Computed values

compound, symmetry, measured, theory, remark, static dielectric constant κ
tetragonal BaNd2O5Zn, I4/mcm, "static permittivity 22.6 (ceramic, at 8.9 GHz)", r²SCANh, -, 23.3
t-O2Zr, -, "static permittivity 26 (tetragonal, ceramic, 298 K, at 100 kHz)", revPBE+D3, -, 63.0
CsCl-type BrTl, -, static permittivity 30.4 (290 K), DFT-LDA, -, 41.1
monoclinic B3Ca4GdO10, Cm, "static permittivity 10.4 (along c, free permittivity ε33)", "r²SCAN, with HSE06's ε∞", -, 10.3
β-Ag2MoO4, -, "static permittivity 8.08 (ceramic, microwave, sintered at 450 C)", r²SCANh, -, 9.8
trirutile CoO6Ta2, -, static permittivity 29 (microwave dielectric measurement), revPBE, -, 41.1
orthorhombic BaF4Zn, Cmc21, -, DFT-LDA, -, 12.1
scheelite-type BaMoO4, -, "static permittivity 9.3 (ceramic, microwave frequency)", HSE06+D3, -, 9.3
tetragonal Br2CuO2Sr2, I4/mmm, -, PBE0, -, 7.7
monoclinic O4WZn, -, static permittivity 16.6, r²SCAN+D4, -, 17.4
rock salt CaSe, Fm-3m, static permittivity 7.8, B3LYP, -, 12.0
orthorhombic AlO3Y, Pnma, static permittivity 15.7 (at 10 GHz), HSEsol, -, 15.8
orthorhombic FeO3Tm, -, -, revPBE, -, 54.3
calcite (CCaO3), -, static permittivity 8.67 (calcite), HSE06+D3, -, 8.0
BaDy2CuO5, Pnma, "static permittivity 14.9 (ceramic, at 10.56 GHz)", PBE+D3, -, 20.8
Bi2MoO6, P21/c, -, r²SCAN+D3, D3 may have made this false, 28.2
cubic BrNaO3, P213, "static permittivity 5.7 (298 K, at 1 kHz, constant stress)", BLYP, -, 6.6
rock salt HLi, -, "static permittivity 13.2 (298 K, lithium-6 isotope)", r²SCAN+D3, -, 12.5
orthorhombic In2Te3, Imm2, In2Te3 (F-43m): static permittivity 16 (298 K), r²SCAN+D4, -, 12.6
tetragonal spinel LiNbO4Zn, -, "static permittivity 15.6 (powder, microwave dielectric measurement)", HSE06 hybrid DFT, -, 16.3
trirutile MgO6Ta2, -, "static permittivity 30.3 (ceramic, microwave frequency)", DFT (PBE), -, 35.4
orthorhombic B2Ni3O6, Pnnm, -, "r²SCAN+D4, with HSE06's ε∞", -, 7.2
zinc blende AlAs, F-43m, static permittivity 10.06 (300 K), DFT-LDA, -, 11.4
BaSm2CuO5, Pnma, static permittivity 16.5 (at 9.9 GHz), DFT (PBE), -, 25.3
CaNb2O6, Pbcn, "static permittivity 22.8 (298 K, component 11, at 5-500 kHz)", PBE0, -, 19.1
monoclinic Ca2InNbO6, P21/c, "Ca(In0.5Nb0.5)O3 (alloy, perovskite): static permittivity 30 (ceramic, microwave frequency)", DFT-LDA, -, 26.2
danburite (B2CaO8Si2), -, "static permittivity 6.74 (by parallel-plate capacitance, on a single crystal)", r²SCAN+D3, -, 6.9
monoclinic LaO4P, -, "static permittivity 11.1 (ceramic, at microwave frequency)", r²SCAN+rVV10, -, 11.7
Be3Al2Si6O18, P6/mcc, static permittivity 6.75 (beryl), r²SCAN+D3, -, 5.2
tetragonal Ba2NbO6Tb, I4/m, "Ba(Tb0.5Nb0.5)O3 (alloy, complex perovskite): static permittivity 39 (at microwave frequency)", HSE06+D3, -, 37.4
delafossite AlCuO2, R-3m, "static permittivity 5.5 (single crystal, along c, polarized infrared reflectance)", DFT (PBEsol), -, 9.7
triclinic Ag2Mo2O7, P-1, "static permittivity 13.3 (ceramic, microwave frequency, sintered at 460 °C)", r²SCAN+D4, -, 16.0